Calculated properties

PBE0@PBE predicts that a 2D sheet of HfZrS₂Se₂ (biaxial strain ε∥ = -1.5%) has a calculated energy gap of 2.02 eV.
HSE06@PBE predicts that CdI2-type magnesium diiodide (biaxially strained by +2.4% in the (0001) plane, cell otherwise fixed) has a calculated energy gap of 4.32 eV.
DFT-PBEsol predicts that BaSnF6 (space group R-3) has a calculated smallest direct gap of 5.296 eV.
rSCAN predicts that cobalt metal (space group Fm3̄m) has a V/N of 10.9 A^3/atom. In the lab, Co (Fm-3m) shows a volume of 11.13 Å³/atom (291 K, diffraction).
DFT-PBE predicts that PtAu2CoSi4 (space group Pm) (on the lattice of PtPd2CoSi4) has an average DOS within approximately ±0.2 eV of the Fermi level of 0.363 states/eV per atom.
B3LYP gives ordered Al₀.₅Sc₀.₅N (space group P3m1) a calculated energy gap of 2.10 eV.
SevenNet-l3i5 (machine-learned potential) predicts that SrCaFe₂O₆ (space group P4/mmm) has a V/N of 11.6 A^3/atom.
TPSS predicts that LiCuB₂Si₂ (space group P3̄m1) has an average DOS within approximately ±0.2 eV of the Fermi level of 0.163 states/eV per atom.
DFT-PBEsol predicts that KH₂PO₃Se (space group Cm) has a total (electronic + ionic) dielectric constant of 6.9.
DFT-PBEsol gives wurtzite cadmium(II) selenide (ε_[0001] = +2%, uniaxial) an avg. transverse strain εT of -0.630 %.
r²SCAN+rVV10 gives a 2D sheet of WReS₃Se (remark: doubtful) a work function φ of 4.19 eV.
DFT-PBEsol gives CoPtCu₆ (space group P6̄m2) an average DOS within approximately ±0.2 eV of the Fermi level of 0.848 states/eV per atom, a near-EF spin polarization of -59.68 % and a maximum local spin moment of 1.447 μB.
SevenNet-l3i5 (machine-learned potential) predicts that ordered Zr₀.₂₅Ti₀.₇₅Si (space group Pmc2₁) (ordered, space group Pmc21, 30% unlike pairs) has an energy relative to the ordered P21/m structure of 4.251 meV/atom.
DFT-PBE gives Ni2PI (space group P-6m2) an enthalpy of formation of -0.04 eV/atom.
PBE+D3 predicts that ordered AgI₀.₅Br₀.₅ (space group P4/mmm) has an enthalpy of formation of -0.22 eV/atom.
AM05 predicts that Nb₂CN (space group P4/nmm) (ε_[001] = +3%, uniaxial) has an average DOS within approximately ±0.2 eV of the Fermi level of 0.454 states/eV per atom.
DFT-PBEsol predicts that CdZnGa4O8 (space group F-43m) (-3.6% biaxial strain in the (110) plane) has a me* of 0.23 m_0.
DFT-PBEsol predicts that Hf2ZrSnO8 (space group C2/m) has an average of the 8 shortest interatomic distances from the Sn site of 2.190 Å.
DFT-PBE predicts that CsGaF₄ (space group I4̄m2) has a V/N of 21.8 A^3/atom.
DFT-PBE predicts that Hf₃GeO₈ (space group P4̄3m) ((111)-plane biaxial strain: -2%) has an energy relative to the unstrained structure of 9.052 meV/atom and a mean biaxial stress (tension positive) of -6.540 GPa.
DFT-PBE predicts that ordered Mg₀.₂₅Zn₀.₇₅O (space group P4̄3m) (ε_[001] = -1.5%, uniaxial) has a mass density of 4.800 g/cm^3, a nearest-neighbor distance averaged over all atoms of 1.990 Å, a d_min(Zn–first shell) of 2.005 Å, a longest Zn bond length in the first coordination shell of 2.005 Å and an avg. transverse strain εT of 0.635 %.
DFT-r2SCAN predicts that omeiite (OsAs₂) ((010)-plane biaxial strain: +1.5%) has a calculated energy gap of 0.75 eV. In experiments on unstrained OsAs2 (Pnnm), the optical gap is 0.9 eV (298 K, diffuse reflectance).
DFT (LDA) gives NbMoCSi (space group P3m1) (ordered, space group P3m1, 14% unlike pairs) an average DOS within approximately ±0.4 eV of the Fermi level of 0.616 states/eV per atom.
DFT-r2SCAN predicts that ScAl3O6 (space group R3) has an enthalpy of formation of -3.45 eV/atom.